Computed values

* ThCr2Si2-type Co2ScSi2: SCAN cell volume per atom 13.2 Å3/atom
* Cd2Cl4I2Mn [C2/m, No. 12]: rVV10 ΔEf -1.12 eV atom⁻¹
* AuMgSr2 [Amm2, No. 38]: PBEsol compression modulus 28 GPa
* M'-GdO4Ta, +3% shear strain between [010] and [100]: PET-OMat-S (machine-learned potential) ΔE vs. the undeformed cell 2.299 meV per atom, τ 1.885 GPa
* Ag2AlIn [R3m, No. 160]: PBEsol+D3 electronic DOS in a window of about ±0.2 eV centered on the Fermi energy 0.305 states/eV per atom, ⟨vF⟩ 11.76 10⁵ m/s
* AlGaP2 [P2_1/m, No. 11]: PET-MAD-S 1.6+D3(BJ) (machine-learned potential) direction-averaged lattice contribution to the thermal conductivity at 300 K 42.21 W/m-K, isotopically pure lattice thermal conductivity κ_pure at 300 K, averaged over x, y and z 43.47 W/m-K
* ZrRu2Sn [Fm-3m], -1% biaxial strain in the (001) plane: rev-vdW-DF2 cell volume per atom 16.8 Å3/atom
* Ag2BaS4V [I222, No. 23]: BEEF-vdW net magnetic moment μ 0.12 μB per atom
* BIn2P3 [I-4m2, No. 119], -1.5% biaxial strain in the (001) plane: PET-MAD-S 1.6 (machine-learned potential) ΔE vs. the undeformed cell 3.815 meV per atom, mean in-plane stress σ∥ (positive = tensile) -2.046 GPa
* As2LaNi2 [P-3m1, No. 164], on the lattice of SrNi2As2: r2SCAN nearest-neighbor distance averaged over all atoms 2.464 Å, average distance from the La site to its 6 nearest neighbors 3.077 Å
* Cl5Cs2ISi [I4mm, No. 107]: PBEsol single-crystal elastic constant C13 7.23 GPa, single-crystal elastic constant C33 13.11 GPa, single-crystal elastic constant C44 6.92 GPa, Poisson's ratio (Voigt–Reuss–Hill average) 0.258, aggregate compressional wave velocity VP 2.310 km s⁻¹, transverse wave speed cT in a polycrystalline solid 1.319 km s⁻¹
* Cu2Ge4VZr [P4mm, No. 99], on the lattice of NbVCu2Ge4: PBEsol ρab (phonon-limited, 300 K) 24.05 μΩ-cm, c-axis electron-phonon resistivity at 300 K 56.52 μΩ-cm, λ 0.185, electron mean free path at 300 K 11.89 nm
* MgPb4SSe4 [Immm, No. 71]: PBEsol compression modulus 56 GPa
* AgBiS2 [P-4m2, No. 115]: CAM-B3LYP (remark: doubtful) computed bandgap 2.72 eV; vs measured: AgBiS2 (alloy, Fm-3m): band gap 0.79 eV (photothermal deflection spectroscopy)
* Mn2Co4Al3In3 [I4/mmm]: HSE06 computed bandgap 0.00 eV
* Cl4GeSi [Pmn2_1, No. 31], +3% biaxial strain in the (100) plane, other dimensions held: HSE06+D3 (remark: without LO-TO splitting) top zone-centre optical mode 611 cm^-1
* CaWO4 [P2/c]: PBEsol cell volume per atom 12.7 Å3/atom; vs measured: CaWO4 (I41/a): volume 13.02 Å³/atom (298 K, diffraction)
* Br2Ge [P2_12_12_1, No. 19]: HISS computed bandgap 2.56 eV
* Al2BiSe [R-3m, No. 166]: PBEsol electronic DOS in a window of about ±0.2 eV centered on the Fermi energy 0.343 states/eV per atom, shear modulus (VRH average) 24.36 GPa, modulus of elasticity (Hill average) 64.76 GPa, single-crystal elastic constant C11 95.65 GPa, single-crystal elastic constant C12 45.34 GPa, single-crystal elastic constant C13 50.92 GPa
* MgS4SnTl2 [I-42m, No. 121]: DD-RSH-CAM computed bandgap 1.71 eV
* sudovikovite (PtSe2), +1.5% uniaxial strain along [11-20]: LDA (remark: doubtful: it relaxed to a cell whose proportions differ from the given one's by over 8%) cell volume per atom 19.4 Å3/atom; vs measured: unstrained PtSe2 (P-3m1): volume 20.18 Å³/atom (diffraction)
* Al2IrRu3Ti2 [I-4m2, No. 119]: r2SCAN electrical resistivity at 300 K 16.3 μΩ-cm
* Au2AgZn [P4/mmm], at 4 GPa: r2SCAN lattice parameter along the a axis 2.947 Å, length of lattice vector c 7.388 Å, mass density 14.68 g/cc, nearest-neighbor distance averaged over all atoms 2.734 Å, shortest Au–neighbor distance in the first coordination shell 2.682 Å, longest Au–X distance (X = first-shell neighbor) 2.947 Å
* Mo2TaW5 [I4/mmm, No. 139]: r2SCAN lattice parameter along the a axis 6.356 Å, length of lattice vector c 6.356 Å, mass density 16.71 g/cc, nearest-neighbor distance averaged over all atoms 2.752 Å
* Cl2CuK [I-42d, No. 122]: PBEsol directionally averaged hole effective mass (harmonic mean) 1.714 m_0, shear modulus (VRH average) 8.35 GPa, modulus of elasticity (Hill average) 22.50 GPa, single-crystal elastic constant C11 53.20 GPa, single-crystal elastic constant C12 28.37 GPa
* As2Cd2CsRb [P4mm, No. 99]: r²SCAN+rVV10 (remark: doubtful: it includes the strain energy of another functional's geometry) ΔEf -0.54 eV atom⁻¹
* Ag2Pd2SnSb [P4mm]: HISS+SOC computed bandgap 0.00 eV
* BaO6P2 [P-31m, No. 162]: LDA electron effective mass m* 0.61 m_0
* B3InN4 [P-4m2, No. 115]: RPA@r²SCAN ΔEf -0.52 eV atom⁻¹
* CsNO2 [Cm, No. 8]: HSE06 computed bandgap 4.53 eV
* Cd2HgMgS4 [Pmm2, No. 25]: PBEsol (remark: doubtful) mean electronic dielectric constant ε∞ 6.429, polarization-averaged long-wavelength refractive index 2.536
* GaLiS2 [I-42d, No. 122]: HSE06 lattice parameter along the a axis 5.574 Å, length of lattice vector c 10.32 Å, mass density 2.917 g/cc, nearest-neighbor distance averaged over all atoms 2.322 Å, average distance from S to its 4 nearest neighbors 2.357 Å; vs measured: GaLiS2 (Pna21): density 2.94 g/cm³ (calculated X-ray density)